Q: What does PET-MAD-S 1.6 (machine-learned potential) give for hexagonal Y3RhIn2Al3 in P-62m, no. 189?
A: The atomic volume is 21.8 Å³/atom.

Experiment gives NdN (Fm-3m) a volume of 17.08 Å³/atom (diffraction).
Q: What does PBEsol give for NdN in Fm-3m?
A: The atomic volume is 15.4 Å³/atom.

Q: What does SCAN+rVV10 give for hexagonal RbK5AsBi in P-6m2, no. 187?
A: The atomic volume is 41.7 Å³/atom.

Q: What does HSE06 give for V4AuSiB2 in Amm2?
A: The atomic volume is 12.0 Å³/atom.

Task: estimate the PBEsol result for tetragonal Co3LiGa2 in P4/mmm, no. 123.
Answer: atomic volume 11.1 Å³/atom

Q: What does r2SCAN give for monoclinic NaGeBiTe3 in Cm, no. 8?
A: The atomic volume is 31.0 Å³/atom.

Task: estimate the HSE06 result for Ba7SrS8 in P-6m2.
Answer: atomic volume 31.7 Å³/atom

Task: estimate the PET-MAD-S 1.6+D3(BJ) (machine-learned potential) result for tetragonal MgAg2SiTe4 in I-42m, no. 121.
Answer: atomic volume 30.6 Å³/atom

Task: estimate the r2SCAN result for cubic RhZnSn in F-43m, no. 216.
Answer: atomic volume 18.7 Å³/atom

Task: estimate the r2SCAN+D3(BJ) result for SiTe in Cmc21.
Answer: atomic volume 28.7 Å³/atom

Task: estimate the EAM (force field) result for tetragonal TaTi5Fe2 in P-4m2, no. 115.
Answer: atomic volume 16.3 Å³/atom

Q: What does PET-OMat-S (machine-learned potential) give for tetragonal ordered Cs0.5Rb0.5AgBr3 in I-4m2, no. 119?
A: The atomic volume is 34.2 Å³/atom.

Task: estimate the HSE06+D3 result for triclinic ordered P2Se2.75S0.25 in P1, no. 1.
Answer: atomic volume 26.3 Å³/atom

Task: estimate the r2SCAN result for tetragonal ordered PbSe0.5Te0.5 in I41/amd, no. 141.
Answer: atomic volume 32.3 Å³/atom

Q: What does PBEsol give for tetragonal Rh3Pt in P4/mmm, no. 123?
A: The atomic volume is 14.0 Å³/atom.

Q: What does PBEsol give for Co3Cu in Pmmn?
A: The atomic volume is 10.6 Å³/atom.